Calculated properties

| compound | space group | case | functional | remark | result | experimental value |
|---|---|---|---|---|---|---|
| Hf2TaO4H4 | P21/m, #11 | - | DFT-r2SCAN | - | calculated density 10.55 g/cm³; decomposition energy ΔEd (compound minus competing phases) 174 meV atom⁻¹; cohesive energy per atom 5.71 eV atom⁻¹; density of states at the Fermi energy 0.15 per eV per atom | - |
| C7HN | Pnma, #62 | - | DFT-r2SCAN | - | cell volume per atom 9.7 Å³ per atom | - |
| B3 magnesium telluride | - | - | derived from diffusion Monte Carlo on cohesion (with LDA's fixed nodes) and from the RPA on formation and cohesion (on r²SCAN's orbitals) | - | RPA underestimate of E_coh 0.20 eV atom⁻¹ | - |
| Sc2VTe5 | C2/m | - | r²SCAN+rVV10 | - | ΔHf -1.06 eV atom⁻¹ | - |
| Ag4Se | P4/nmm, #129 | - | r²SCAN+rVV10 | - | net magnetic moment μ 0.00 μB/atom | - |
| calcium sulfate (CaSO4) | P-6, #174 | compare: structure | DFT (LDA) | - | volume in the local-density approximation 11.53 Å³ per atom; formation energy in the local density approximation -2.115 eV atom⁻¹ | CaSO4 (Cmcm): volume = 12.71 Å³/atom (diffraction); CaSO4 (beta soluble): formation enthalpy = -1420.8 kJ/mol |
| thallium(I) selenide (Tl2Se) | P63/mmc, #194 | - | r²SCAN+rVV10 | - | cell volume per atom 32.6 Å³ per atom | - |
| Co2Ni3In | P3m1, #156 | - | DFT-r2SCAN | the magnetic order is undecided | largest atom-resolved magnetic moment 2.15 μB; net magnetization 0.00 T; absolute value of the spin polarization at EF 0.00 %; energy of the lowest non-ferromagnetic order relative to the ferromagnetic state -1 meV per magnetic atom | - |
| MnNi3 | P63/mmc, #194 | - | DFT-r2SCAN | - | bulk modulus 181 GPa | - |
| CoSnF4 | P21/c, #14 | - | r²SCAN+U+rVV10 | - | ΔHf -2.38 eV atom⁻¹ | - |
| ScS2 | P42/nmc, #137 | - | r²SCAN+rVV10 | - | ΔHf -1.56 eV atom⁻¹ | - |
| FeCN3H6S2 | C2/c, #15 | - | HSE06+D3 | - | cell volume per atom 12.2 Å³ per atom | - |
| SiSe3 | P21, #4 | - | r²SCAN+rVV10 | - | cell volume per atom 29.7 Å³ per atom | - |
| Be3SiB2 | Pn-3m | - | SCAN | - | cell volume per atom 8.5 Å³ per atom | - |
| chalcopyrite CdSiAs2 | I-42d | - | DD-r²SCANH with spin-orbit coupling | - | calculated Eg 1.46 eV | band gap = 1.55 eV (chalcopyrite) |
| MnSi2P4 | Cm, #8 | - | DFT-r2SCAN | - | G 92 GPa; E 217 GPa | - |
| Co2TaAl | Fm-3m | - | r²SCAN+rVV10 | - | ΔHf -0.50 eV atom⁻¹ | - |
| Li4SeO5 | C2/c, #15 | - | DFT-r2SCAN | - | bulk modulus 75 GPa | - |
| Lu4FeSbO10 | P21/c, #14 | - | r²SCAN+U | - | largest atom-resolved magnetic moment 3.78 μB; net magnetization 0.00 T; energy of the lowest non-ferromagnetic order relative to the ferromagnetic state -5 meV per magnetic atom | - |
| FeSc3O6 | P1, #1 | - | r²SCAN+U | - | largest atom-resolved magnetic moment 4.00 μB; net magnetization 0.00 T; energy of the lowest non-ferromagnetic order relative to the ferromagnetic state -63 meV per magnetic atom | - |
| Mg4CoFe10O20 | I41/a, #88 | - | r²SCAN+U | - | calculated density 4.53 g/cm³; decomposition energy ΔEd (compound minus competing phases) 37 meV atom⁻¹ | - |
| CaY2Ag2O5 | Immm | - | DFT-r2SCAN | - | calculated density 5.80 g/cm³; decomposition energy ΔEd (compound minus competing phases) 126 meV atom⁻¹; cohesive energy per atom 5.53 eV atom⁻¹ | - |
| rubidium ferrite (RbFeO2) | P21, #4 | - | r²SCAN+U, by a search for non-collinear orders | - | total magnetic moment allowing for noncollinear order 0.00 μB per formula unit | - |
| Ag2CuPO4 | P-1 | - | r²SCAN+rVV10 | - | largest atom-resolved magnetic moment 0.68 μB; net magnetization 0.00 T; absolute value of the spin polarization at EF 0.00 %; energy of the lowest non-ferromagnetic order relative to the ferromagnetic state -4 meV per magnetic atom | - |